{"formula": "monoclinic Ag2CdSnSeS3", "sg": "Pc", "xc": "r²SCAN+rVV10", "shear modulus [GPa]": 12, "Young's modulus [GPa]": 34}
{"formula": "orthorhombic Zr3Rh4Si4", "sg": "Immm", "xc": "DFT-r2SCAN", "bulk modulus [GPa]": 198}
{"formula": "orthorhombic MnFeGaO4", "sg": "Imma", "xc": "r²SCAN+U", "energy of formation [eV per atom]": -1.93}
{"formula": "cubic ScNi", "sg": "Pm-3m", "case": "(110) slab", "xc": "DFT-r2SCAN", "adsorption energy of CO by r2SCAN [eV]": -2.20}
{"formula": "BaAl2Si2O8", "sg": "C2/c", "experiment": "density 3.39 g/cm³ (monoclinic celsian, 298 K)", "xc": "DFT-r2SCAN", "density [g/cm³]": 3.37, "energy above competing phases [meV/atom]": -50, "cohesive energy [eV/atom]": 6.45}
{"formula": "triclinic Ag4TeSe2", "sg": "P1", "case": "(01-2) slab", "xc": "r²SCAN+rVV10", "surface energy [J/m²]": 0.51}
{"formula": "Pt2GeBi3", "sg": "Pm", "xc": "DFT-r2SCAN", "shear modulus [GPa]": 34, "Young's modulus [GPa]": 91}
{"formula": "hexagonal Fe6Al2B", "sg": "P-62m", "xc": "DFT-r2SCAN", "shear modulus [GPa]": 75, "Young's modulus [GPa]": 193}
{"formula": "tetragonal Nb3Ga", "sg": "P42/n", "xc": "DFT-PBEsol", "shear modulus [GPa]": 49, "Young's modulus [GPa]": 136}
{"formula": "NbP", "sg": "I41md", "case": "interstitial C", "xc": "DFT-r2SCAN", "binding energy of one added C atom [eV]": -3.04, "volume that one added C atom takes up [Å³]": 6.5, "change of the cell's net moment with one C atom added [μB]": 0.00}
{"formula": "orthorhombic LiWSbO6", "sg": "Pna21", "xc": "DFT-r2SCAN", "calculated band gap [eV]": 3.03}
{"formula": "triclinic Mg7FeV8O16", "sg": "P-1", "xc": "DFT-HSE06", "remark": "the magnetic order is undecided", "largest atomic moment [μB]": 3.41, "magnetisation [T]": 0.15, "lead of parallel spins over the best other order [meV per magnetic atom]": -253}
{"formula": "orthorhombic NbAsTe", "sg": "Immm", "case": "point defect F(i)", "xc": "DFT-r2SCAN", "volume that one added F atom takes up [Å³]": 12.8, "change of the cell's net moment with one F atom added [μB]": 0.00}
{"formula": "C40 VSi2", "sg": "P6422", "xc": "r²SCAN+rVV10", "elongation of the equilibrium shape": 1.06, "flatness of the equilibrium shape": 1, "share of the equilibrium shape on its main form of face [%]": 46, "mean surface energy of the equilibrium shape [J/m²]": 2.38, "formation energy of a 5 nm particle [eV per atom]": -0.263, "sphericity of the equilibrium shape": 0.96}
{"formula": "tetragonal V3B2", "sg": "P4/mbm", "experiment": "volume 10.02 Å³/atom (diffraction)", "xc": "DFT (LDA)", "volume [Å³ per atom]": 9.4}
{"formula": "tetragonal LaIr4In6", "sg": "I-42m", "xc": "DFT-r2SCAN", "density [g/cm³]": 10.99, "energy above competing phases [meV/atom]": 34, "cohesive energy [eV/atom]": 4.64, "states at Fermi level [per eV per atom]": 0.58}